Calculated properties

| Compound | Space group | Case | Functional | Remark | Result | measured |
|---|---|---|---|---|---|---|
| Ba2OsBiO6 | R-3 | +1.5% uniaxial strain along [1-100], other dimensions held | SOGGA | not the ground state | max. atomic spin moment m_s 1.977 μ_B; strain energy per atom 1.668 meV atom⁻¹; uniaxial stress (tension positive) 2.838 GPa | - |
| ZrMnCu2Se4 | Fmm2 | - | optPBE-vdW | - | max. atomic spin moment m_s 4.128 μ_B | - |
| V3Ti2S4Se6 | P3m1 | with the lattice vectors of Ti2Sn3S4Se6 | HSE03 | - | max. atomic spin moment m_s 1.757 μ_B | - |
| VSc3O4Br4 | Fmm2 | at a pressure of 1.5 GPa | rev-vdW-DF2+U | - | max. atomic spin moment m_s 1.909 μ_B | - |
| Sn2MoSe6 | C2/m | - | HSE | - | max. atomic spin moment m_s 1.706 μ_B | - |
| PdIrBaO6 | P312 | - | r²SCAN | - | max. atomic spin moment m_s 1.214 μ_B | - |
| V2Zn3CaO8 | R-3m | - | SOGGA | - | max. atomic spin moment m_s 0.935 μ_B; enthalpy of mixing ΔH_mix from the Fd-3m end members Ca2VO4 and Zn2VO4 13.58 meV atom⁻¹ | - |
| Fr2MnI2Cl4 | I4/mmm | -1% biaxial strain in the (001) plane | optB88-vdW+U | - | max. atomic spin moment m_s 3.792 μ_B | - |
| ReCaF6 | R-3m | with the lattice vectors of SrReF6 | r²SCAN | - | max. atomic spin moment m_s 1.816 μ_B | - |
| NiNO2F6 | Cmmm | at a pressure of 1.5 GPa | HSE06+D3(BJ) | - | max. atomic spin moment m_s 0.697 μ_B | - |
| WVO5 | Amm2 | with the lattice vectors of RuWO5 | HISS | - | max. atomic spin moment m_s 0.888 μ_B | - |
| Mo2CaO4 | I4_1/amd | +3.6% uniaxial strain parallel to [100] | LAK | - | max. atomic spin moment m_s 2.259 μ_B | - |
| RbCrF6 | R-3 | - | optPBE-vdW | - | max. atomic spin moment m_s 0.978 μ_B | - |
| ordered Cs0.5Rb1.5NiO2 | Amm2 | - | LDA | - | max. atomic spin moment m_s 1.106 μ_B | - |
| KRbCrH5 | Pmmm | - | r2SCAN+SOC | not the ground state | max. atomic spin moment m_s 2.991 μ_B; largest orbital moment magnitude on any atom 0.013 μ_B | - |
| SnNiF6 | R-3 | - | HSE | - | max. atomic spin moment m_s 1.818 μ_B | - |
| RhInNa2Cl6 | R3 | - | r²SCAN | - | max. atomic spin moment m_s 1.683 μ_B | - |
| RuPbTeO6 | P312 | - | r2SCAN+SOC | - | max. atomic spin moment m_s 1.490 μ_B; largest orbital moment magnitude on any atom 0.032 μ_B | - |
| VPtSi | Pnma | - | HSE | not the ground state | max. atomic spin moment m_s 1.330 μ_B | - |
| wurtzite manganese(II) telluride | - | - | r2SCAN+SOC | not the ground state | max. atomic spin moment m_s 4.489 μ_B; largest orbital moment magnitude on any atom 0.011 μ_B | MnTe (NiAs type, P63/mmc): ordered moment = 5 μB (for Mn) |
| BaCo2F6 | P-31m | +0.8% uniaxial strain along [11-20] | HSE | - | max. atomic spin moment m_s 2.742 μ_B; strain energy per atom 0.161 meV atom⁻¹; uniaxial stress (tension positive) 0.413 GPa | - |
| CrWCl5F | P1 | - | HISS | not the ground state | max. atomic spin moment m_s 2.592 μ_B | - |
| PdNiMnO6 | P312 | - | r2SCAN+rVV10+SOC | - | max. atomic spin moment m_s 2.827 μ_B; largest orbital moment magnitude on any atom 0.017 μ_B | - |
| RuLaBa2O6 | R-3 | - | PBEsol+SOC | not the ground state | max. atomic spin moment m_s 1.925 μ_B; largest orbital moment magnitude on any atom 0.032 μ_B | RuLaBa2O6 (P-1): ordered moment = 1.96 μB (powder, for Ru, neutron diffraction) |
| FeGa2AsS3 | Cm | - | HSE | not the ground state | max. atomic spin moment m_s 3.837 μ_B | - |
| WMnBaO6 | P312 | +2% uniaxial strain parallel to [11-20] | HSE | - | max. atomic spin moment m_s 2.775 μ_B; strain energy per atom 2.739 meV atom⁻¹; uniaxial stress (tension positive) 3.107 GPa | - |
| paramontroseite vanadium dioxide | - | sheared by +1.8% between the [001] and [100] axes | HSE | - | max. atomic spin moment m_s 0.890 μ_B; strain energy per atom 0.512 meV atom⁻¹; shearing stress 0.833 GPa | - |
| CrIn2N3 | C2/m | - | PBE0 | - | max. atomic spin moment m_s 2.812 μ_B | - |
| SnFeAg2S4 | Fmm2 | - | BEEF-vdW | - | max. atomic spin moment m_s 3.232 μ_B | - |
| AlB2-type manganese diboride | P6/mmm | sheared by +2.25% between the [0001] and [11-20] axes | HSE | doubtful: the result may have an error that comes from the set-up or the analysis | max. atomic spin moment m_s 3.606 μ_B | unstrained MnB2 (P6/mmm): ordered moment = 2.6 μB (for Mn, 77 K) |
| CuCl3 | C2/m | -3.6% uniaxial strain along [001], other dimensions held | HISS | - | max. atomic spin moment m_s 0.826 μ_B | - |
| MoCs2OI5 | I4mm | - | TASK | not the ground state | max. atomic spin moment m_s 1.020 μ_B | - |